First-principles data

Formula, Space group, Case, Method, Remark, Calculated energy gap [eV], experiment
La₂Ir, P3̄m1, "(101̄0) surface, 14.6-Å-thick slab", r2SCAN+SOC, -, 0.00, -
WNiGe, Pnma, -, r2SCAN-L, -, 0.00, -
Ba₂CaTeO₆, -, "(110)-oriented film, film thickness ~12 Å", r2SCAN, -, 3.08, -
CsRbNb₂N₄, F4̄3m, -, HSEsol, -, 2.62, -
Ca₂Ir₂GaAl, C2/c, "(001) surface, 4.2-Å-thick slab", PBEsol, -, 0.00, -
Rb₄KNaAs₂, P6̄m2, -, HSE06, -, 0.41, -
GaAlNAs, P222₁, "(110) surface, 10.7-Å-thick slab", HSEsol, -, 0.69, -
Cu₅Zn₂Al, I4/mmm, -, PBEsol, -, 0.00, -
Ag2TeS2Se, Cmc21, -, LDA, -, 1.29, -
ZnGePAs, Cc, "(010) surface, 15.7-Å-thick slab", LDA, -, 0.52, -
HfTeHI, R3m, -, PBE0-1/3, -, 3.08, -
LaYBi, I4/mmm, "(001) surface, 8.9-Å-thick slab", HSEsol+SOC, -, 0.00, -
Ag₂PdF₄, P2₁/c, "(010) surface, 4.4-Å-thick slab", HSE06, -, 3.09, -
InMnGaF₆, P312, -, HISS, -, 5.08, -
Pd₂AuCuSn₄, P3̄m1, -, HSEsol, -, 0.00, -
Mg₂AgPd₃Zn₂, Fmmm, -, HSE06, doubtful: it relaxed to a cell whose proportions differ from the given one's by over 8%, 0.00, -
L10 CoNi, P4/mmm, "(110) surface, 6.9-Å-thick slab", PBEsol, -, 0.00, -
Ge₅Si₄C, R3m, "(112̄0) surface, 3.8-Å-thick slab", r2SCAN, -, 0.26, -
Ti₃MoSi₄, Cmc2₁, "(010) surface, 9.9-Å-thick slab", HSE06, -, 0.00, -
TiNb, Pm3̄m, "(110) surface, 13.7-Å-thick slab", r2SCAN, -, 0.00, -
NbNi₂Al, P4/mmm, "(110) surface, 13.7-Å-thick slab", HSE06, -, 0.00, "bulk NbNi2Al (Fm-3m): band gap 0 eV (a metal, no gap)"
NiC2N2S2, C2/m, -, HSE06, -, 2.75, "band gap 2.5 eV (powder, diffuse reflectance)"
CaCu₂AsSb, P3m1, -, r2SCAN, -, 0.00, -
Ga₄Al₂PBi₃Sb₂, P1, -, revPBE0, -, 0.69, -
In₃TaO₄, Imm2, -, PBEsol, -, 1.23, -
Cd₂HgS₃, P3m1, -, PBE0@PBE, -, 1.97, -
PtAgO2, C2/m, "(110) surface, 8.8 Å film", HISS, -, 0.87, -
Au₂Cu₃, R3̄m, "(0001) surface, 3.6-Å-thick slab", HSE12, -, 0.00, -
LaH₂Cl, R3̄m, "free-standing 2D crystal, 3L", HISS, -, 3.61, -
Rh₂O₃(II), -, -, r2SCAN+SOC, -, 0.99, "Rh2O3 (I, R-3c): band gap 1.4 eV"
Sc₂AsTe, C2/m, -, rev-vdW-DF2, -, 0.00, -
Pd2AgSn4, R-3m, "(10-11) surface, 11.2 Å film", HISS, -, 0.00, -